First-principles data

Al2BGa4Sb7 [R3m, no. 160]
functional: PET-OMAD-S (machine-learned potential)
elastic constant C44: 25.16 GPa
Poisson's ratio (Hill average): 0.273
Vickers hardness (empirical estimate): 4.291 GPa
longitudinal speed of sound in a polycrystal: 4.168 km/s
transverse speed of sound in a polycrystal: 2.328 km/s
elastic Debye temperature: 257.0 K

CdI2-type S2Si
functional: optB88-vdW
theoretical band gap: 1.39 eV

BrCl4IK2Th [Cm, no. 8]
functional: HSE06
remark: without LO-TO splitting
top optical phonon: 291 cm-1

In2N3Sc [Imm2, no. 44]
functional: PET-OMAD-S (machine-learned potential)
shear modulus (Hill average): 44.37 GPa
Young's modulus (Hill average): 119.8 GPa
Poisson's ratio (Hill average): 0.350
longitudinal speed of sound in a polycrystal: 5.757 km/s
transverse speed of sound in a polycrystal: 2.762 km/s
elastic Debye temperature: 374.4 K

SrCaN4 [C2], -1% uniaxial strain along [010]
functional: optB88-vdW
density of states within about 0.2 eV of the Fermi level: 0.449 states/eV per atom

GaIn2P3 [I-4m2, no. 119], under 4 GPa
functional: r²SCANh
theoretical smallest direct gap: 2.018 eV

ordered InP0.75Sb0.25 [Pmm2, no. 25]
functional: r²SCAN
remark: doubtful: the gap is so narrow that the bands may be inverted
hole mass (harmonic mean over directions): 0.092 m_e

ordered SrS0.25Se0.75 [Cmmm, no. 65], constrained to the Ba4SSe3 lattice
functional: GGA-PBEsol
lowest optical phonon at the zone centre (negative if imaginary): 59.56 cm⁻¹
mean electronic relative permittivity: 4.968
long-wavelength refractive index (mean over directions): 2.229

BrCs3O4S [P-43m, no. 215]
functional: vdW-DF2
remark: doubtful
hole mass (harmonic mean over directions): 5.091 m_e

TiCr5 [C2/m]
functional: MACE-MPA-0 (machine-learned potential)
volume: 12.4 Å³/atom

Al2FeIr2NiTi2 [P-4m2, no. 115]
functional: LDA
remark: doubtful: it includes the strain energy of another functional's geometry
energy of formation: -0.81 eV/atom

InPdTa [Cmcm, no. 63]
functional: HSE06
remark: doubtful: it includes the strain energy of another functional's geometry
energy of formation: -0.29 eV/atom

Ca2LiNaPSb [Pm, no. 6]
functional: GGA-PBEsol
elastic Debye temperature: 263.2 K

CaWO4 [I41/a], -1.5% uniaxial strain along [001]
functional: SevenNet-l3i5 (machine-learned potential)
volume: 13.5 Å³/atom
experiment: unstrained CaWO4 (I41/a): volume 13.03 Å³/atom (diffraction)

CoGeV [P6_3/mmc, no. 194], (0001) biaxial strain, ε = -0.8%
functional: PET-OMAD-S (machine-learned potential)
volume: 12.0 Å³/atom

BiLi2Rb [Fm-3m, no. 225]
functional: PET-OMAD-S (machine-learned potential)
bulk modulus: 21 GPa

AlAsO8SbY [I-4m2, no. 119]
functional: AM05
energy of formation: -1.83 eV/atom

ordered Sn0.1Ge0.3Si0.6 [Imm2, no. 44], (100) biaxial strain, ε = +1.5%
functional: GFN1-xTB (tight binding)
remark: without LO-TO splitting
top optical phonon: 416 cm-1

Ga3In2P3Se3 [Pmm2, no. 25]
functional: r²SCAN
theoretical smallest direct gap: 0.857 eV

In2MgO6Zn2 [R3m, no. 160], constrained to the CdZn2In2O6 lattice
functional: LDA
theoretical smallest direct gap: 0.636 eV

AuNTi3 [Pm-3m, no. 221], (001) biaxial strain, ε = +1%
functional: HISS
remark: doubtful: the cells may be in different spin or electronic states, so their differences needn't come from the stated change
lowest optical phonon at the zone centre (negative if imaginary): 137.7 cm⁻¹

ordered W0.5Mo0.5Si [P4mm, no. 99]
functional: RPA@r²SCAN
energy of formation: -0.28 eV/atom

GaMgYZn2 [I-4m2, no. 119]
functional: GGA-PBEsol
density of states within about 0.2 eV of the Fermi level: 0.459 states/eV per atom

AsBi2Ca4Mg2Sb [Cm, no. 8]
functional: GGA-PBEsol
remark: doubtful: the gap is so narrow that the bands may be inverted
hole mass (harmonic mean over directions): 0.182 m_e

BeGeAs2 [I-42d]
functional: PET-OMAD-S (machine-learned potential)
energy of formation: -0.16 eV/atom

half-Heusler GeIrTa
functional: PET-MAD-S 1.6 (machine-learned potential)
bulk modulus: 191 GPa

ordered Sn1.5Ge0.5C [Imm2, no. 44]
functional: GGA-PBEsol
lowest optical phonon at the zone centre (negative if imaginary): 53.17 cm⁻¹

PtSi2 [Fm-3m, no. 225]
functional: LDA
lowest optical phonon at the zone centre (negative if imaginary): 256.0 cm⁻¹

dry ice (CO2), under 2 GPa
functional: HSE06+D3
theoretical smallest direct gap: 8.791 eV

N4Sc5 [R-3m, no. 166]
functional: LDA
density of states within about 0.2 eV of the Fermi level: 0.279 states/eV per atom

AuSn2 [R-3m, no. 166], under +1.5% shear between [11-20] and [0001]
functional: optB88-vdW
lowest optical phonon at the zone centre (negative if imaginary): 82.08 cm⁻¹

AgAlSeTe [I2_12_12_1, no. 24]
functional: HSE06
theoretical smallest direct gap: 2.055 eV